Relaxed structures from a DFT study of Si on Zn's site in ZnS (F-43m)

They can include metastable forms and reference structures, such as a clean host or a free molecule. Learned potentials proposed many of the starting structures, and made any amorphous part.

A periodic cell (S27SiZn26, charge +2), relaxed in r2SCAN with forces of up to 0.11 eV/Å left:
54
Lattice="-8.0852 0 8.0852 0 8.0852 8.0852 -8.0852 8.0852 0" pbc="T T T"
Zn -2.741 2.744 0.071
Zn -5.36 5.362 0.069
Zn -2.732 0.076 2.731
Zn -5.386 2.7 2.701
Zn -0.069 2.741 2.739
Zn -8.017 5.358 2.728
Zn -2.698 5.389 2.699
Zn -5.355 8.023 2.731
S -4.039 4.037 4.043
S -6.741 6.739 4.056
S -9.423 9.422 4.056
Zn -5.349 0.08 5.347
Zn -8.018 2.736 5.353
Zn -2.698 2.699 5.387
Zn -10.768 5.41 5.403
Zn -5.386 5.387 5.386
Zn -0.068 5.36 5.356
Zn -2.733 8.026 5.352
Zn -8.082 8.089 5.416
Zn -5.404 10.773 5.403
S -6.747 4.051 6.747
S -9.429 6.738 6.74
S -4.053 6.74 6.741
S -12.112 9.421 6.748
S -6.738 9.429 6.741
S -9.426 12.111 6.742
Zn -5.347 2.741 8.014
Zn -2.728 5.36 8.016
Zn -8.087 5.424 8.087
Si -16.166 8.087 8.085
Zn -10.752 8.087 8.089
Zn -5.415 8.088 8.082
Zn -8.086 10.76 8.085
S -14.916 9.331 9.34
S -9.331 14.914 9.334
S -9.424 4.048 9.427
S -12.115 6.739 9.43
S -6.738 6.738 9.431
S -9.429 9.429 9.433
S -4.054 9.424 9.424
S -12.125 12.128 9.439
S -6.741 12.108 9.43
Zn -5.402 5.411 10.768
Zn -8.089 8.086 10.753
Zn -10.767 10.775 10.766
S -9.429 6.741 12.119
S -12.128 9.438 12.127
S -6.749 9.422 12.115
S -14.815 12.128 12.132
S -9.436 12.126 12.128
S -12.125 14.816 12.128
S -12.133 12.129 14.818
S -9.337 9.329 14.922
S -14.918 14.914 14.92

A periodic cell (S27SiZn26), relaxed in r2SCAN with forces of up to 0.11 eV/Å left:
54
Lattice="-8.0852 0 8.0852 0 8.0852 8.0852 -8.0852 8.0852 0" pbc="T T T"
Zn -2.618 2.628 0.03
Si -7.847 7.74 0.242
Zn -5.429 2.79 2.657
Zn -2.806 0.076 2.771
S -4.061 4.093 4.025
S -6.768 6.776 4.024
S -9.46 9.478 4.052
Zn -5.312 0.078 5.28
Zn -2.695 2.781 5.389
Zn -10.768 5.376 5.401
Zn -5.416 5.44 5.367
Zn -8.108 8.125 5.385
Zn -8.06 2.629 5.465
Zn -2.618 8.071 5.468
S -6.74 4.068 6.732
S -4.061 6.748 6.746
S -9.437 6.755 6.733
S -12.115 9.479 6.71
S -6.75 9.452 6.74
S -9.43 12.198 6.742
Zn -5.369 2.751 8.056
Zn -8.087 5.419 8.082
Zn -2.759 5.388 8.11
Zn -10.783 8.126 8.063
Zn -5.404 8.109 8.09
Zn -8.096 10.823 8.074
S -9.434 4.068 9.431
S -6.731 6.74 9.44
S -12.143 6.775 9.404
S -9.428 9.452 9.422
S -4.081 9.474 9.44
S -6.773 12.216 9.396
S -14.786 9.547 9.462
S -12.127 12.097 9.463
S -9.679 14.775 9.611
Zn -8.11 2.747 10.799
Zn -10.8 5.438 10.756
Zn -13.466 8.127 10.789
Zn -8.08 8.108 10.768
Zn -10.768 10.774 10.812
Zn -13.474 13.474 10.783
Zn -8.149 13.488 10.814
S -9.423 6.746 12.112
S -6.73 9.475 12.09
S -14.795 12.097 12.131
S -12.12 14.789 12.136
S -12.073 9.395 12.183
S -9.408 12.068 12.194
Zn -8.059 5.39 13.419
Zn -13.443 10.774 13.49
S -14.641 14.783 14.586
S -12.057 12.067 14.849
S -9.248 9.253 15.01
Zn -13.435 13.487 16.107

A periodic cell (S27SiZn26, charge -2), relaxed in r2SCAN with forces of up to 0.12 eV/Å left:
54
Lattice="-8.0852 0 8.0852 0 8.0852 8.0852 -8.0852 8.0852 0" pbc="T T T"
Zn -2.628 2.639 0.015
Zn -7.821 6.133 2.086
Zn -5.447 2.762 2.685
Zn -2.808 0.023 2.806
S -4.049 4.07 4.03
S -6.714 6.789 4.023
S -9.457 9.45 4.048
Zn -5.385 0.128 5.388
Zn -2.705 2.728 5.4
Zn -5.423 5.403 5.383
Zn -8.097 8.092 5.372
Zn -5.37 10.748 5.388
Zn -8.157 2.665 5.495
S -6.743 4.048 6.745
S -9.446 6.741 6.732
S -4.064 6.761 6.707
S -9.414 12.114 6.704
S -6.749 9.425 6.755
S -12.133 9.481 6.758
Zn -2.155 6.003 7.798
Zn -8.078 5.412 8.081
Zn -10.773 8.126 8.077
Zn -5.383 8.082 8.1
Zn -8.091 10.81 8.091
Si -8.219 15.316 8.057
Zn -13.538 10.796 8.181
S -9.432 4.057 9.448
S -12.139 6.76 9.411
S -14.898 9.394 9.359
S -9.433 9.454 9.441
S -12.174 12.059 9.418
S -6.74 12.183 9.398
S -6.727 6.731 9.462
S -4.07 9.455 9.465
S -10.099 14.279 10.097
Zn -13.497 8.195 10.748
Zn -16.139 10.744 10.734
Zn -10.787 5.439 10.771
Zn -8.082 8.114 10.776
Zn -10.798 10.886 10.819
Zn -13.4 13.42 10.765
S -9.42 6.748 12.133
S -12.091 9.414 12.141
S -6.761 9.477 12.132
S -14.801 12.062 12.102
S -9.402 12.025 12.227
S -12.251 14.804 12.275
Zn -16.159 13.412 13.404
Zn -10.748 13.418 13.417
Zn -10.73 8.142 13.537
S -14.709 14.761 14.666
S -12.075 12.052 14.833
S -9.298 9.294 14.994
Zn -13.414 13.437 16.128

A periodic cell (S27SiZn26, charge -4), relaxed in r2SCAN with forces of up to 0.20 eV/Å left:
54
Lattice="-8.0852 0 8.0852 0 8.0852 8.0852 -8.0852 8.0852 0" pbc="T T T"
Zn -2.045 0.274 1.969
Zn -7.89 5.912 2.058
Zn -5.354 2.687 2.667
S -4.012 4.041 4.038
S -6.722 6.73 3.985
S -9.394 9.428 3.957
Zn -8.107 8.057 5.314
Zn -10.721 10.74 5.342
Zn -5.407 5.415 5.368
Zn -13.416 8.076 5.361
Zn -0.483 6.054 6.237
S -6.702 4.043 6.722
S -9.425 6.701 6.714
S -4.067 6.768 6.697
S -12.063 9.438 6.718
S -6.753 9.383 6.719
S -9.459 12.014 6.77
Zn -2.31 5.85 7.987
Zn -8.051 5.391 8.079
Zn -10.745 8.084 8.074
Zn -5.386 8.076 8.096
Zn -13.461 10.738 8.11
Zn -8.082 10.748 8.09
Si -8.55 15.562 8.515
S -9.4 4.036 9.441
S -14.815 9.441 9.364
S -4.02 9.444 9.392
S -12.212 12.046 9.411
S -6.684 12.08 9.389
S -12.072 6.72 9.458
S -6.711 6.71 9.463
S -9.416 9.4 9.481
S -10.23 14.175 10.232
Zn -13.504 8.15 10.716
Zn -10.705 5.406 10.824
Zn -8.043 8.071 10.828
Zn -15.994 10.803 10.793
Zn -10.805 10.879 10.799
Zn -13.437 13.357 10.879
S -12.171 9.457 12.115
S -6.688 9.451 12.114
S -9.419 6.774 12.225
S -9.397 12.031 12.194
S -14.896 12.187 12.222
S -12.212 14.78 12.209
Zn -13.534 10.838 13.439
Zn -10.801 13.423 13.377
Zn -10.797 8.225 13.486
Zn -8.088 10.772 13.471
S -9.332 9.429 14.795
S -12.106 12.093 14.828
S -14.641 15.001 14.911
Zn -10.701 10.747 16.102
Zn -13.449 13.479 16.124

A periodic cell (S27SiZn26, charge -3, atomic moments summing to 0.5 μB), relaxed in r2SCAN with forces of up to 0.16 eV/Å left:
54
Lattice="-8.0852 0 8.0852 0 8.0852 8.0852 -8.0852 8.0852 0" pbc="T T T"
Zn -7.787 6 2.108
Zn -5.392 2.696 2.704
Zn -2.754 0.046 2.772
S -4.033 4.053 4.047
S -6.699 6.762 4.039
S -9.425 9.451 4.047
Zn -5.408 0.11 5.424
Zn -5.389 5.413 5.404
Zn -8.082 8.075 5.369
Zn -10.781 10.779 5.404
Zn -8.087 13.446 5.403
Zn -8.185 2.732 5.452
S -6.733 4.072 6.746
S -9.45 6.745 6.737
S -4.02 6.76 6.715
S -6.729 9.407 6.749
S -9.42 12.061 6.71
S -12.136 9.479 6.774
Zn -2.075 6.02 7.785
Zn -10.728 2.698 8.049
Zn -8.068 5.426 8.089
Zn -10.781 8.12 8.09
Zn -5.344 8.077 8.098
Zn -8.087 10.783 8.093
Zn -5.384 13.439 8.091
Zn -13.528 10.818 8.199
Si -8.162 15.211 8.19
S -12.14 6.753 9.43
S -14.864 9.451 9.403
S -4.027 9.454 9.446
S -12.167 12.099 9.415
S -6.696 12.058 9.426
S -9.436 4.085 9.452
S -6.712 6.748 9.467
S -9.441 9.446 9.463
S -10.098 14.301 10.099
Zn -16.121 10.782 10.739
Zn -10.782 5.445 10.794
Zn -8.072 8.117 10.799
Zn -13.515 8.194 10.751
Zn -10.812 10.912 10.824
Zn -13.385 13.443 10.791
S -12.111 9.441 12.135
S -14.816 12.113 12.125
S -9.418 6.754 12.153
S -6.756 9.481 12.151
S -9.395 12.099 12.174
S -12.237 14.863 12.262
Zn -10.769 13.439 13.402
Zn -10.729 8.195 13.538
Zn -13.464 10.78 13.473
S -14.683 14.748 14.701
S -12.106 12.109 14.826
S -9.382 9.455 14.887

A periodic cell (S27SiZn26, charge +1, atomic moments summing to 0.6 μB), relaxed in r2SCAN:
54
Lattice="-8.0852 0 8.0852 0 8.0852 8.0852 -8.0852 8.0852 0" pbc="T T T"
Zn -2.698 2.7 0.053
Zn -5.403 2.742 2.682
Zn -0.057 2.724 2.715
Zn -8.097 5.384 2.721
Zn -5.388 8.063 2.696
Zn -2.773 0.063 2.764
S -4.044 4.061 4.04
S -6.752 6.743 4.038
S -9.44 9.442 4.064
Zn -5.32 0.064 5.313
Zn -8.032 2.7 5.388
Zn -2.688 2.741 5.396
Zn -10.771 5.389 5.399
Zn -5.395 5.407 5.382
Zn -2.691 8.044 5.394
Zn -8.087 8.095 5.4
Zn -5.389 10.77 5.395
S -6.744 4.058 6.74
S -9.436 6.739 6.734
S -4.051 6.739 6.748
S -12.105 9.443 6.731
S -6.742 9.436 6.74
S -9.421 12.161 6.75
Zn -5.37 2.724 8.027
Zn -13.448 5.385 8.074
Zn -8.086 5.422 8.084
Zn -2.739 5.376 8.085
Zn -10.77 8.095 8.084
Zn -5.407 8.095 8.085
Zn -8.087 10.789 8.083
Si -8.043 16.039 8.128
S -9.429 4.057 9.426
S -12.131 6.743 9.419
S -6.733 6.736 9.437
S -14.891 9.403 9.363
S -9.43 9.437 9.429
S -4.068 9.444 9.435
S -12.141 12.098 9.442
S -6.753 12.163 9.417
S -9.533 14.851 9.508
Zn -10.786 5.407 10.776
Zn -5.397 5.392 10.774
Zn -8.085 8.095 10.764
Zn -10.776 10.771 10.781
S -9.422 6.739 12.121
S -12.119 9.407 12.137
S -6.735 9.444 12.103
S -14.813 12.098 12.115
S -12.125 14.79 12.131
S -9.429 12.093 12.151
Zn -8.085 5.376 13.433
S -14.747 14.853 14.725
S -12.104 12.094 14.825
S -9.316 9.324 14.94

A periodic cell (S27SiZn26), relaxed in r2SCAN:
54
Lattice="-8.0852 0 8.0852 0 8.0852 8.0852 -8.0852 8.0852 0" pbc="T T T"
Zn -2.695 2.736 0.057
Zn -2.694 0.06 2.745
Zn -5.384 2.729 2.702
Zn -8.052 5.407 2.724
S -6.723 6.76 4.045
S -4.034 4.055 4.053
S -9.407 9.453 4.056
Zn -5.341 0.061 5.394
Zn -8.029 2.735 5.392
Zn -10.761 5.406 5.41
Zn -5.403 5.4 5.387
Zn -8.079 8.096 5.396
Zn -10.78 10.778 5.39
S -4.075 6.741 6.748
S -6.726 9.438 6.748
S -9.428 12.093 6.743
S -6.717 4.049 6.761
S -9.418 6.745 6.754
S -12.115 9.455 6.765
Si -0.78 7.29 7.305
Zn -2.742 5.349 8.083
Zn -13.446 5.408 8.12
Zn -8.076 5.399 8.095
Zn -10.776 8.096 8.093
Zn -5.396 8.098 8.097
Zn -8.081 10.776 8.09
Zn -13.536 10.731 8.16
S -6.723 6.741 9.448
S -12.126 6.761 9.45
S -14.901 9.357 9.357
S -9.423 9.438 9.445
S -4.044 9.442 9.449
S -6.739 12.141 9.432
S -9.41 4.049 9.455
S -12.142 12.109 9.452
S -9.457 14.831 9.476
Zn -13.531 8.17 10.727
Zn -16.097 10.732 10.723
Zn -10.784 5.401 10.768
Zn -8.073 8.098 10.775
Zn -10.777 10.787 10.79
Zn -13.46 13.49 10.797
S -9.423 6.742 12.095
S -12.132 9.436 12.125
S -6.722 9.442 12.128
S -14.804 12.11 12.116
S -9.419 12.127 12.141
S -12.107 14.837 12.151
Zn -8.09 5.351 13.429
Zn -10.806 8.089 13.45
Zn -13.466 10.788 13.48
S -12.115 12.128 14.837
S -14.78 14.831 14.801
S -9.4 9.455 14.858

A periodic cell (S27SiZn26, charge -1, atomic moments summing to 0.5 μB), relaxed in r2SCAN:
54
Lattice="-8.0852 0 8.0852 0 8.0852 8.0852 -8.0852 8.0852 0" pbc="T T T"
Zn -5.4 2.778 2.649
Zn -2.742 0.077 2.744
Zn -8.113 5.447 2.688
S -4.037 4.088 4.015
S -6.744 6.764 4.022
S -9.426 9.474 4.038
Zn -5.314 0.077 5.312
Zn -8.03 2.776 5.366
Zn -2.681 2.751 5.372
Zn -10.771 5.391 5.381
Zn -5.412 5.424 5.365
Zn -8.09 8.11 5.371
Zn -2.474 7.897 5.586
S -6.7 4.064 6.742
S -9.421 6.741 6.727
S -12.103 9.473 6.711
S -6.734 9.451 6.726
S -9.417 12.157 6.713
S -4.106 6.706 6.771
Si -0.587 7.498 7.47
Zn -13.46 5.446 8.036
Zn -10.777 2.777 8.119
Zn -8.073 5.398 8.079
Zn -2.748 5.354 8.097
Zn -10.78 8.111 8.058
Zn -5.402 8.11 8.08
Zn -13.535 10.716 8.129
Zn -8.089 10.817 8.056
S -6.708 6.731 9.431
S -12.129 6.77 9.405
S -14.861 9.342 9.364
S -9.42 9.453 9.408
S -4.055 9.476 9.42
S -12.143 12.046 9.444
S -6.756 12.2 9.391
S -9.402 4.064 9.453
S -9.634 14.769 9.57
Zn -10.779 5.436 10.732
Zn -8.056 8.118 10.732
Zn -16.086 10.72 10.694
Zn -13.477 8.185 10.761
Zn -10.796 10.736 10.827
Zn -13.448 13.45 10.772
S -9.37 6.719 12.031
S -6.72 9.483 12.084
S -14.776 12.053 12.086
S -9.421 12.129 12.111
S -12.111 14.819 12.117
S -12.026 9.318 12.199
Zn -8.041 5.369 13.385
Zn -13.402 10.731 13.43
S -14.659 14.776 14.6
S -9.411 9.627 14.82
S -12.123 12.127 14.81

A periodic cell (S27SiZn26), relaxed in r2SCAN:
54
Lattice="-8.0852 0 8.0852 0 8.0852 8.0852 -8.0852 8.0852 0" pbc="T T T"
Si -7.307 7.312 0.776
Zn -2.745 0.069 2.693
Zn -5.392 2.707 2.694
Zn -0.053 2.745 2.695
Zn -8.081 5.364 2.741
S -4.049 4.068 4.035
S -9.448 9.454 4.043
S -6.747 6.758 4.077
Zn -5.391 0.072 5.341
Zn -2.7 2.741 5.384
Zn -5.386 5.417 5.401
Zn -8.097 8.117 5.397
S -6.755 4.063 6.719
S -9.447 6.756 6.723
S -4.04 6.772 6.725
S -12.125 9.455 6.723
S -6.742 9.451 6.731
S -9.43 12.154 6.74
Zn -5.391 2.745 8.031
Zn -13.428 5.362 8.09
Zn -8.098 5.412 8.073
Zn -2.726 5.416 8.054
Zn -10.773 8.116 8.074
Zn -5.393 8.108 8.08
Zn -8.093 10.785 8.078
S -9.45 4.062 9.416
S -12.094 6.757 9.424
S -6.752 6.757 9.418
S -14.837 9.472 9.418
S -9.44 9.451 9.429
S -4.051 9.469 9.409
S -12.14 12.139 9.422
S -6.745 12.105 9.426
S -9.477 14.836 9.461
Zn -10.768 5.417 10.784
Zn -5.41 5.418 10.76
Zn -13.442 8.101 10.814
Zn -8.091 8.108 10.778
Zn -10.789 10.803 10.778
S -9.445 6.773 12.131
S -12.115 9.448 12.14
S -6.763 9.469 12.12
S -14.831 12.139 12.117
S -9.442 12.118 12.146
S -12.145 14.846 12.112
Zn -8.116 5.415 13.445
Zn -10.717 8.184 13.539
Zn -8.157 10.741 13.544
Zn -13.477 10.801 13.468
Zn -10.795 13.495 13.46
S -12.109 12.117 14.813
S -14.792 14.835 14.778
S -9.339 9.357 14.917
Zn -10.712 10.74 16.1

A periodic cell (S64SiZn63, charge +2), relaxed in r2SCAN:
128
Lattice="-10.7802 0 10.7802 0 10.7802 10.7802 -10.7802 10.7802 0" pbc="T T T"
Si -0.002 0 0
Zn -5.392 5.392 0.001
Zn -2.74 2.74 0.08
Zn -8.049 8.05 0.075
Zn -2.737 0.081 2.737
Zn -5.407 2.707 2.707
Zn -0.079 2.738 2.737
Zn -8.075 5.377 2.705
Zn -2.707 5.407 2.707
Zn -10.705 8.048 2.734
Zn -5.378 8.075 2.706
Zn -8.048 10.709 2.732
S -4.042 4.04 4.042
S -6.738 6.736 4.043
S -9.437 9.437 4.06
S -12.122 12.122 4.062
Zn -5.39 0.001 5.389
Zn -8.075 2.707 5.374
Zn -2.707 2.707 5.407
Zn -10.779 5.392 5.389
Zn -5.391 5.39 5.391
Zn -0.001 5.392 5.391
Zn -13.473 8.089 5.397
Zn -8.075 8.075 5.404
Zn -2.707 8.075 5.377
Zn -10.78 10.781 5.43
Zn -5.391 10.78 5.39
Zn -8.088 13.473 5.399
S -6.74 4.039 6.74
S -9.437 6.734 6.735
S -4.042 6.737 6.739
S -12.131 9.428 6.743
S -6.735 9.434 6.735
S -14.826 12.122 6.736
S -9.429 12.13 6.744
S -12.124 14.825 6.736
Zn -8.041 0.082 8.041
Zn -10.706 2.738 8.043
Zn -0.076 8.05 8.048
Zn -2.734 10.708 8.047
Zn -5.374 2.708 8.074
Zn -13.473 5.4 8.088
Zn -8.075 5.406 8.074
Zn -2.706 5.377 8.075
Zn -16.163 8.089 8.089
Zn -10.776 8.088 8.088
Zn -5.404 8.075 8.075
Zn -13.473 10.786 8.088
Zn -8.088 10.775 8.087
Zn -10.786 13.474 8.088
Zn -5.399 13.473 8.088
Zn -8.089 16.164 8.088
S -9.438 4.058 9.438
S -12.131 6.741 9.43
S -6.735 6.734 9.437
S -14.818 9.428 9.43
S -9.433 9.431 9.433
S -4.06 9.438 9.437
S -17.499 12.123 9.439
S -12.127 12.126 9.434
S -6.744 12.13 9.429
S -14.825 14.825 9.437
S -9.429 14.816 9.429
S -12.122 17.498 9.438
Zn -8.043 2.739 10.703
Zn -2.733 8.048 10.704
Zn -10.78 5.43 10.78
Zn -5.389 5.392 10.78
Zn -13.473 8.088 10.785
Zn -8.088 8.088 10.775
Zn -16.131 10.781 10.781
Zn -10.781 10.78 10.78
Zn -5.43 10.781 10.779
Zn -13.473 13.473 10.775
Zn -8.088 13.474 10.786
Zn -10.78 16.132 10.78
S -20.311 12.029 12.03
S -12.031 20.308 12.033
S -12.123 4.06 12.124
S -14.826 6.734 12.125
S -9.43 6.741 12.131
S -17.501 9.437 12.124
S -12.128 9.431 12.128
S -6.743 9.428 12.131
S -14.818 12.13 12.132
S -9.433 12.126 12.127
S -4.062 12.122 12.123
S -17.532 14.807 12.128
S -12.132 14.816 12.132
S -6.735 14.824 12.124
S -14.805 17.534 12.126
S -9.438 17.499 12.123
Zn -8.089 5.4 13.473
Zn -10.786 8.088 13.473
Zn -5.398 8.089 13.472
Zn -13.474 10.775 13.473
Zn -8.088 10.786 13.472
Zn -16.163 13.473 13.473
Zn -10.776 13.473 13.473
Zn -13.473 16.164 13.472
S -12.124 6.734 14.827
S -14.826 9.435 14.826
S -9.43 9.428 14.818
S -17.534 12.125 14.808
S -12.132 12.13 14.818
S -6.736 12.122 14.826
S -20.215 14.806 14.808
S -14.824 14.822 14.824
S -9.437 14.824 14.825
S -17.518 17.517 14.823
S -12.126 17.533 14.806
S -14.806 20.213 14.806
Zn -10.781 10.782 16.131
Zn -8.089 8.089 16.163
Zn -13.474 13.473 16.162
Zn -16.171 16.172 16.17
S -12.124 9.438 17.501
S -14.808 12.125 17.534
S -9.439 12.123 17.5
S -17.518 14.822 17.518
S -12.128 14.807 17.532
S -20.216 17.535 17.536
S -14.823 17.517 17.518
S -17.534 20.212 17.533
S -14.809 14.806 20.215
S -17.536 17.534 20.215
S -12.031 12.031 20.311
S -20.31 20.311 20.31

A periodic cell (S64SiZn63), relaxed in r2SCAN:
128
Lattice="-10.7802 0 10.7802 0 10.7802 10.7802 -10.7802 10.7802 0" pbc="T T T"
Zn -2.623 2.598 0.045
Si -10.543 10.471 0.237
Zn -5.414 2.72 2.693
Zn -0.023 2.745 2.735
Zn -2.707 5.397 2.689
Zn -2.816 0.022 2.793
S -4.051 4.05 4.041
S -6.753 6.752 4.027
S -9.46 9.446 4.014
S -12.147 12.136 4.049
Zn -5.384 0.009 5.396
Zn -2.701 2.715 5.397
Zn -5.404 5.41 5.375
Zn -8.105 8.106 5.367
Zn -10.793 10.786 5.387
Zn -5.361 10.778 5.418
Zn -8.077 13.467 5.399
Zn -10.781 16.159 5.388
S -6.739 4.051 6.728
S -9.436 6.743 6.726
S -4.049 6.742 6.731
S -12.131 9.426 6.737
S -6.749 9.432 6.733
S -14.821 12.136 6.738
S -9.44 12.125 6.739
S -12.131 14.831 6.744
Zn -7.986 0.025 7.965
Zn -5.381 2.716 8.075
Zn -8.092 5.398 8.071
Zn -2.694 5.41 8.085
Zn -10.782 8.084 8.085
Zn -5.405 8.084 8.076
Zn -13.477 10.781 8.082
Zn -8.089 10.782 8.087
Zn -5.356 13.439 8.099
Zn -10.785 13.477 8.086
Zn -8.064 16.141 8.083
Zn -10.736 2.598 8.154
Zn -2.618 10.721 8.162
S -9.429 4.047 9.43
S -12.128 6.729 9.432
S -6.739 6.724 9.43
S -14.822 9.426 9.428
S -9.43 9.424 9.434
S -4.06 9.412 9.44
S -17.507 12.137 9.412
S -12.125 12.118 9.435
S -6.738 12.117 9.44
S -14.816 14.831 9.428
S -9.437 14.82 9.436
S -12.128 17.541 9.433
Zn -8.042 2.748 10.751
Zn -10.778 5.393 10.782
Zn -2.771 8.031 10.793
Zn -13.475 8.084 10.778
Zn -8.082 8.079 10.78
Zn -16.172 10.786 10.766
Zn -10.778 10.775 10.782
Zn -5.4 10.768 10.79
Zn -13.474 13.477 10.775
Zn -8.088 13.473 10.781
Zn -16.172 16.159 10.778
Zn -10.785 16.184 10.775
S -12.127 4.047 12.131
S -14.832 6.742 12.124
S -9.43 6.73 12.13
S -17.543 9.446 12.101
S -12.126 9.424 12.13
S -6.737 9.416 12.139
S -14.821 12.124 12.12
S -9.429 12.117 12.131
S -4.076 12.126 12.148
S -17.495 14.822 12.137
S -12.123 14.82 12.122
S -6.755 14.837 12.121
S -9.455 17.568 12.103
S -20.157 12.274 12.178
S -14.854 17.463 12.156
S -12.391 20.123 12.286
Zn -8.112 16.207 13.447
Zn -16.191 8.104 13.457
Zn -10.78 8.08 13.478
Zn -18.862 10.806 13.477
Zn -13.473 10.781 13.471
Zn -8.079 10.777 13.481
Zn -16.161 13.468 13.482
Zn -10.779 13.473 13.471
Zn -13.477 16.141 13.495
Zn -18.867 16.158 13.472
Zn -16.176 18.846 13.489
Zn -10.845 18.861 13.49
S -12.129 6.724 14.821
S -14.825 9.432 14.812
S -9.421 9.416 14.823
S -17.495 12.115 14.845
S -12.119 12.117 14.821
S -6.734 12.132 14.826
S -20.202 14.822 14.845
S -9.438 14.837 14.805
S -17.514 17.479 14.827
S -14.806 14.783 14.851
S -12.137 17.471 14.862
S -14.867 20.175 14.886
Zn -8.087 13.5 16.145
Zn -13.483 8.083 16.157
Zn -10.77 10.767 16.16
Zn -13.461 13.439 16.202
Zn -16.162 16.145 16.178
Zn -10.785 16.129 16.207
Zn -18.851 18.846 16.165
Zn -13.481 18.835 16.193
S -12.118 9.412 17.502
S -9.411 12.125 17.484
S -17.488 14.783 17.535
S -20.183 17.464 17.488
S -14.797 17.456 17.542
S -17.455 20.176 17.474
S -14.76 12.073 17.58
S -12.092 14.739 17.576
Zn -10.765 8.033 18.794
Zn -13.452 16.113 18.887
Zn -16.145 18.835 18.857
S -20.054 20.128 19.955
S -14.762 14.738 20.248
S -17.475 17.471 20.203
S -11.95 11.936 20.39
Zn -18.845 18.861 21.496
Zn -16.131 16.128 21.555

A periodic cell (S64SiZn63, charge -2), relaxed in r2SCAN:
128
Lattice="-10.7802 0 10.7802 0 10.7802 10.7802 -10.7802 10.7802 0" pbc="T T T"
Zn -2.611 2.627 0.035
Zn -10.508 8.876 2.05
Zn -5.402 2.704 2.699
Zn -2.697 5.393 2.7
S -4.051 4.052 4.049
S -6.747 6.751 4.034
S -9.408 9.505 4.008
S -12.147 12.144 4.035
Zn -8.097 2.73 5.378
Zn -2.699 2.693 5.39
Zn -5.403 5.407 5.387
Zn -8.132 8.098 5.351
Zn -2.696 8.092 5.399
Zn -10.8 10.782 5.362
Zn -5.384 10.777 5.425
Zn -8.081 13.466 5.395
Zn -10.785 16.133 5.385
Zn -5.444 0.007 5.452
S -6.74 4.058 6.74
S -9.439 6.736 6.732
S -4.045 6.736 6.739
S -12.138 9.428 6.724
S -6.755 9.414 6.736
S -9.442 12.121 6.742
S -12.143 14.811 6.744
S -14.833 12.138 6.752
Zn -8.026 0.097 8.039
Zn -10.784 18.779 8.016
Zn -5.383 2.717 8.095
Zn -8.083 5.425 8.084
Zn -16.155 8.071 8.082
Zn -10.786 8.092 8.068
Zn -5.389 8.083 8.102
Zn -13.468 10.777 8.073
Zn -8.088 10.775 8.088
Zn -5.375 13.45 8.099
Zn -10.782 13.476 8.091
Zn -8.077 16.14 8.091
Zn -13.494 16.158 8.106
Zn -10.766 2.653 8.192
S -9.408 4.069 9.441
S -12.128 6.737 9.438
S -6.732 6.732 9.444
S -14.822 9.437 9.435
S -9.435 9.424 9.445
S -4.063 9.466 9.406
S -12.132 12.126 9.442
S -17.512 12.167 9.449
S -14.836 14.816 9.446
S -9.439 14.819 9.448
S -12.115 17.477 9.396
S -6.743 12.116 9.452
Zn -2.153 8.674 10.467
Si -10.92 20.71 10.669
Zn -10.771 5.396 10.786
Zn -13.477 8.085 10.779
Zn -8.06 8.092 10.795
Zn -16.171 10.795 10.779
Zn -10.778 10.784 10.784
Zn -5.379 10.768 10.809
Zn -18.894 13.495 10.838
Zn -13.46 13.505 10.8
Zn -8.089 13.476 10.789
Zn -5.365 16.12 10.792
Zn -16.18 16.158 10.841
Zn -10.786 16.202 10.802
S -12.116 4.057 12.147
S -14.828 6.739 12.133
S -9.423 6.739 12.143
S -12.128 9.429 12.136
S -17.529 9.458 12.117
S -14.816 12.133 12.133
S -9.435 12.124 12.144
S -20.223 12.164 12.089
S -12.131 14.844 12.146
S -14.864 17.445 12.11
S -9.445 17.585 12.105
S -6.722 9.421 12.159
S -4.047 12.132 12.158
S -17.528 14.804 12.157
S -6.764 14.836 12.152
S -12.777 19.633 12.759
Zn -18.878 10.902 13.446
Zn -21.52 13.449 13.446
Zn -16.192 8.11 13.461
Zn -10.775 8.083 13.483
Zn -13.475 10.792 13.483
Zn -8.071 10.778 13.481
Zn -16.15 13.498 13.5
Zn -10.787 13.507 13.476
Zn -18.856 16.162 13.499
Zn -8.147 16.226 13.472
Zn -13.49 16.27 13.514
Zn -16.091 18.798 13.46
Zn -13.571 21.543 13.58
S -12.127 6.734 14.834
S -14.825 9.432 14.826
S -9.428 9.431 14.833
S -17.479 12.136 14.849
S -12.12 12.129 14.828
S -6.748 12.141 14.841
S -20.215 14.806 14.834
S -9.445 14.841 14.836
S -17.519 17.504 14.843
S -14.807 14.805 14.852
S -12.1 17.441 14.898
S -14.95 20.193 14.963
Zn -13.453 18.799 16.109
Zn -10.775 10.784 16.176
Zn -13.47 13.48 16.193
Zn -10.856 16.135 16.226
Zn -16.16 16.159 16.174
Zn -18.853 18.855 16.166
S -12.116 9.431 17.517
S -14.788 12.107 17.546
S -9.436 12.156 17.513
S -17.503 14.794 17.535
S -20.184 17.458 17.477
S -14.822 17.492 17.546
S -12.121 14.743 17.614
S -17.539 20.199 17.552
Zn -13.406 10.812 18.935
Zn -13.484 16.144 18.883
S -20.066 20.122 20.007
S -17.471 17.467 20.206
S -11.977 12.015 20.35
S -14.783 14.755 20.255
Zn -18.813 18.829 21.539
